Calculated properties

- half-Heusler TiCoSb: vdW-DF-cx average volume per atom 16.5 Å³/atom
- hcp Tc [P6₃/mmc]: r²SCANh T_Debye 467 K [measured: Debye temperature 454 K (compiled low-temperature limit)]
- AlB2-type MnB2 [P6/mmm]: r²SCAN energy required to separate the solid into free neutral atoms 5.52 eV atom⁻¹
- orthorhombic YbFeO₃: PBE+U average volume per atom 11.4 Å³/atom [measured: volume 11.01 Å³/atom (diffraction)]
- delafossite CuInO2 [R-3m]: rVV10 average volume per atom 14.4 Å³/atom [measured: volume 13.60 Å³/atom (diffraction)]
- rock-salt RbI: r²SCAN+rVV10 unit-cell parameter a 7.303 Å [measured: a = 7.33 Å (rock salt, 298 K)]
- jeppeite (K₂Ti₆O₁₃), structure from r2SCAN relaxation: PBEsol-1/2 calculated smallest direct gap 4.33 eV [measured: band gap 3.5 eV (powder)]
- SeO2 [P42/mbc]: HSE calculated smallest direct gap 5.57 eV
- As1 Cs3 Nb2 Se11 [Cc]: r²SCANh calculated band gap 2.01 eV
- Ba2YTaO6 [Fm-3m], on the r2SCAN+rVV10 structure: r²SCAN high-frequency relative permittivity 4.26
- δ-VN: r²SCANh (remark: in its own antiferromagnetic order) magnetic moment 0.00 μ_B/atom
- β-pyrochlore CsOs₂O₆: vdW-DF-cx m_spin(Os) 0.00 Bohr magnetons
- alpha-quartz-type GaAsO₄: r²SCAN+D4 elastic stiffness coefficient c33 106 GPa, elastic stiffness coefficient c44 27.9 GPa, elastic stiffness coefficient c66 16.2 GPa [measured: C33 103.5 GPa (single crystal, Brillouin spectroscopy), C44 30.7 GPa (single crystal, Brillouin spectroscopy), C66 19.1 GPa (by Brillouin spectroscopy, on a single crystal)]
- alpha-Cs3Sb2Cl9 [P321]: MS2 calculated band gap 2.48 eV [measured: band gap 2.96 eV (powder, diffuse reflectance)]
- thenardite (Na2SO4) [Fddd]: r²SCANh calculated band gap 6.91 eV
- In1 Na1 O6 Te2 [Pbca]: B3LYP E_f -1.36 eV atom⁻¹